Calculated properties

CdIn2Se4 (P-42m) was studied in HSE06, where its theoretical band-gap energy equals 1.82 eV. As measured, it has a band gap of 1.55 eV (photocurrent spectral response in a photoelectrochemical cell).
Within r2SCAN, LiZn2GaSe4 (I-42m) is found to have a shear modulus G of 25 GPa and a modulus of elasticity in tension of 65 GPa.
Within HSE06, AgAl5Se8 (P-42m) is found to have a phonon thermal conductivity along a at 300 K from the BTE with HSE06 force constants of 3.69 W/(m K), a HSE06 phonon thermal conductivity in the b direction at 300 K from Boltzmann transport theory of 3.69 W/(m K), a HSE06 κph(300 K) along the crystallographic c axis from the Peierls–Boltzmann equation of 1.19 W/(m K), a phonon MFP at 50% of cumulative κL at 300 K from the HSE06 Boltzmann transport equation of 40.5 nm, an average lattice thermal conductivity without isotope scattering at 300 K from the Boltzmann transport equation using HSE06 of 2.90 W/(m K) and a HSE06-BTE ratio of four-phonon to total scattering for heat-conducting modes at T = 300 K of 16.4 %.
Within r2SCAN, CrTe4TiV (#8) is found to have an average 400–700 nm optical absorption per particle volume for a small spherical nanoparticle in water of 11.3 μm² per μm³.
A (110)-oriented surface of CoMn (#221) was studied in r2SCAN, where its E_vac − EF equals 4.35 eV.
Within HSE06, Al2CaN6Si2Sr (#1) is found to have a theoretical minimum direct energy gap of 4.63 eV.
Within PBEsol, Ca3KPd8 (#160) is found to have a 300 K nanowire resistivity for a square cross section 8 nm on a side of 40.2 uOhm cm.
Within Boltzmann equation in r2SCAN, chalcopyrite copper aluminum ditelluride is found to have an off-diagonal share of the lattice thermal conductivity at 300 K from r2SCAN Boltzmann transport of 1.13 %, a r2SCAN Boltzmann-transport lattice thermal conductivity anisotropy (highest/lowest direction) at 300 K of 1.01, a lattice thermal conductivity along the least conductive direction at 300 K (BTE, r2SCAN) of 9.70 W/(m K), a mean phonon Γ/ω at 300 K (r2SCAN BTE) of 1.03 % and a r2SCAN direction-averaged lattice thermal conductivity κL at 300 K of 9.8 W/(m K). Experiment gives it a thermal conductivity of 0.0325 W/(cm K) (chalcopyrite).